Calculated properties

Calculations on a two-dimensional (2D) nanosheet of Ta2WS6 with GGA-PBEsol yield a density of states within about 0.4 eV of the Fermi energy of 0.497 states/eV per atom. Calculations on a neutral Nb vacancy (site 2 of 2) in Nb3WSi8 [Immm] (36-atom cell) with GGA-PBE yield a density of states within about 0.4 eV of the Fermi energy of 0.407 states/eV per atom. Calculations on 6R-CaSi2 [R-3m] with WC yield a density of states within about 0.4 eV of the Fermi energy of 0.185 states/eV per atom. With r²SCAN, we obtain for a neutral tin-site vacancy (site 1 of 2) in SnGe2 [P3m1, No. 156] (24-atom cell) a density of states within about 0.4 eV of the Fermi energy of 0.234 states/eV per atom. Calculations on MoNiCuAl [Pmmm] with revPBE yield a density of states within about 0.4 eV of the Fermi energy of 0.961 states/eV per atom. In the lab, FeCr2S4 (Fd-3m) shows an ordered moment of 4.2 μB (powder, for Fe, neutron diffraction). Calculations on spinel FeCr2S4 with GGA-PBEsol yield a density of states within about 0.4 eV of the Fermi energy of 0.520 states/eV per atom, a spin polarization P close to the Fermi level of 77.62 % and a largest local magnetic moment (spin contribution) of 2.664 Bohr magnetons. Calculations on zirconium incorporated on the hafnium sublattice in HfCrFe2 [P4/mmm, No. 123] (12.5% Zr) with GGA-PBE yield a density of states within about 0.4 eV of the Fermi energy of 1.198 states/eV per atom. In experiments on Fe3O4 (Fd-3m), the ordered moment is 3.82 μB (for Fe, A site, polarized neutron diffraction). With GGA-PBEsol, we obtain for Fe3O4 [F-43m, No. 216] a density of states within about 0.4 eV of the Fermi energy of 0.774 states/eV per atom, a spin polarization P close to the Fermi level of -31.57 % and a largest local magnetic moment (spin contribution) of 3.411 Bohr magnetons. With GGA-PBE, we obtain for oxygen incorporated on the nitrogen sublattice (site 3 of 4) in TaW2N3 [P-6m2, No. 187] (16.7% O) a density of states within about 0.4 eV of the Fermi energy of 0.366 states/eV per atom. Calculations on YNi2B2C [Fmmm] with GGA-PBEsol yield a density of states within about 0.4 eV of the Fermi energy of 0.411 states/eV per atom. Calculations on neutral interstitial phosphorus in CsMn2P2 [I4/mmm, No. 139] (25-atom cell) with GGA-PBEsol (remark: doubtful: the run may have ended in a false, metastable or unconverged electronic or spin state) yield a density of states within about 0.4 eV of the Fermi energy of 0.683 states/eV per atom, a spin polarization P close to the Fermi level of -60.28 %, a total spin moment per cell of 15.01 Bohr magnetons and a largest local magnetic moment (spin contribution) of 1.628 Bohr magnetons. Calculations on neutral interstitial tungsten in TaW2MoSe8 [Pmm2, No. 25] (24-atom cell) with r2SCAN+rVV10 (remark: doubtful: the cells may differ in a second way, such as a distortion that only some of them made, so their differences needn't come from the stated change) yield a density of states within about 0.4 eV of the Fermi energy of 0.211 states/eV per atom. With r2SCAN+D3(BJ), we obtain for antimony incorporated on the sulfur sublattice (site 2 of 3) in PtSeS [P3m1, No. 156] (16.7% Sb) a density of states within about 0.4 eV of the Fermi energy of 0.180 states/eV per atom. With GGA-PBEsol, we obtain for copper incorporated on the zinc sublattice in Ni3Zn [Pm-3m, No. 221] (25% Cu) a density of states within about 0.4 eV of the Fermi energy of 1.257 states/eV per atom, a spin polarization P close to the Fermi level of -32.84 %, a total spin moment per cell of 4.705 Bohr magnetons and a largest local magnetic moment (spin contribution) of 0.400 Bohr magnetons. With GGA-PBEsol, we obtain for aluminum incorporated on the germanium sublattice in CaGaGe [P63/mmc, No. 194] (1 in 12) a density of states within about 0.4 eV of the Fermi energy of 0.206 states/eV per atom. Calculations on Cr3Si [Pm-3n, No. 223] with LDA yield a density of states within about 0.4 eV of the Fermi energy of 0.672 states/eV per atom. With GGA-PBEsol, we obtain for ThTc2Si2 [I4/mmm, No. 139] (under +1.6% of biaxial strain in the (001) plane (on the ordered crystal's own axes)) a density of states within about 0.4 eV of the Fermi energy of 0.859 states/eV per atom. Calculations on ordered Hf0.5Zr0.5C [Pmmn, No. 59] with LAK yield a density of states within about 0.4 eV of the Fermi energy of 0.118 states/eV per atom. With GGA-PBEsol, we obtain for arsenic incorporated on the oxygen sublattice (site 1 of 5) in WReO6 [Pmma, No. 51] (4.17% As) a density of states within about 0.4 eV of the Fermi energy of 0.214 states/eV per atom. With SCAN, we obtain for tungsten incorporated on the molybdenum sublattice (site 1 of 3) in TiMoN2 [P-6, No. 174] (1 in 9) (remark: doubtful) a density of states within about 0.4 eV of the Fermi energy of 0.202 states/eV per atom. Calculations on Ga substituting for Ru in RuO2 [P42/mnm] (1 in 8) with GGA-PBE yield a density of states within about 0.4 eV of the Fermi energy of 0.640 states/eV per atom. Calculations on Zr substituting for Nb in TaNbW2 [P2/m] (12.5% Zr) with LDA (remark: doubtful: the k-mesh, or the interpolation on it, may be too coarse) yield a density of states within about 0.4 eV of the Fermi energy of 0.720 states/eV per atom. Calculations on IrCu2Al3 [C2/m, No. 12] with GGA-PBEsol yield a density of states within about 0.4 eV of the Fermi energy of 0.250 states/eV per atom. Calculations on aluminum incorporated on the silicon sublattice in Sc4Ir7Si6 [Im-3m, No. 229] (1 in 12) with GGA-PBE yield a density of states within about 0.4 eV of the Fermi energy of 0.449 states/eV per atom.